Computed values

Formula & Symmetry & System & Method & Remark & Result & lab value \\
\hline
intermetallic LaCu₂ & P6/mmm, hexagonal & - & PBEsol & without LO-TO splitting & top zone-centre optical mode 193 cm^-1 & - \\
ordered MoSe₁.₅Te₀.₅ & P3m1, trigonal & - & GW (G₀W₀@PBE) & doubtful & computed bandgap 0.9 eV & MoSe1.5Te0.5 (alloy, P63/mmc): optical gap 1.42 eV (1 layer, photoluminescence peak) \\
lithium tin nitride Li₂SnN₂ & P3̄m1, trigonal & +3.38% shear strain between [0001] and [1-100] & r²SCAN+rVV10 & - & energy difference ΔE with respect to the unstrained lattice 3.461 meV/atom; shearing stress (τ) 3.287 GPa & - \\
lead hafnium tin oxide Pb₂HfSnO₆ & P4/mmm, tetragonal & - & HSE06 & - & computed smallest direct gap 3.599 eV & - \\
intermetallic Pt₃Zn₃Sn₂ & Pm, monoclinic & - & SevenNet-0 (machine-learned potential) & - & incompressibility 78 GPa & - \\
Sn8S2Se3Te3 & Pmm2 & -1% biaxial strain in the (010) plane & SevenNet-0 (machine-learned potential) & - & energy difference ΔE with respect to the unstrained lattice 0.770 meV/atom; mean in-plane stress σ∥ (positive = tensile) -0.403 GPa & - \\
ordered Sn₀.₂₅Si₀.₂₅Ge₀.₅ & P3m1, trigonal & - & PBE & - & volume per atom 26 Å3/atom & - \\
zinc indium aluminum oxide Zn₃InAlO₆ & R3m, rhombohedral & - & PBE & - & computed bandgap 1.3 eV & - \\